Calculated properties

Compound; Space group; System; expt.; Method; Result
Au2AgCu intermetallic; P4/mmm, No. 123; -; -; HSE12s; volume 16 Å³ per atom
RbLiCdO2; C2/m; -; -; vdW-DF-C09; electron effective mass 0.33 electron masses
lanthanum trialuminide; R-3m, No. 166; -; -; DFT (PBEsol); volume 21 Å³ per atom
cobalt nickel boride CoNiB2; Amm2, No. 38; 4 GPa; -; r2SCAN+rVV10; "density of states within about 0.2 eV of the Fermi level 0.472 states/eV per atom; mean Fermi velocity 3.581 10⁵ m/s; Drude plasma energy (mean over directions) 5.081 eV; resistivity times mean free path, ρλ (mean over directions) 7.924 10⁻¹⁶ Ω m²"
indium gallium aluminum antimonide In2GaAl2Sb5; R3m, No. 160; 1 GPa; -; GAM; volume 33 Å³ per atom
Li3Tl intermetallic; Fm-3m, No. 225; -0.5% biaxial strain parallel to (111); unstrained Li3Tl (Fm-3m): volume = 18.55 Å³/atom (diffraction); MS1; volume 18 Å³ per atom
RbIO3; Pmn21; -; RbIO3 (Pm-3m): volume = 18.47 Å³/atom (diffraction); mBEEF; volume 20 Å³ per atom
strontium molybdenum fluoride SrMoF6; P312, No. 149; +1.6% biaxial strain parallel to (11-20); -; hybrid DFT (HSE06); volume 17 Å³ per atom
Y2SiMoO8; I-4, No. 82; using the Y2GeMoO8 cell parameters; -; hybrid DFT (HSE06); "mean distance to the nearest neighbour 1.821 Å; mean distance from the Si site to its 4 nearest neighbours 1.667 Å"
BaAg2SnO4; I222; -; -; hybrid DFT (HSE06); bulk modulus 67 GPa
Mg4CdSe4Te; Imm2, No. 44; -; -; PET-OMat-S (machine-learned potential); formation energy -1.1 eV per atom
NaICl2; R-3m, No. 166; -; -; hybrid DFT (HSE06); formation energy -0.9 eV per atom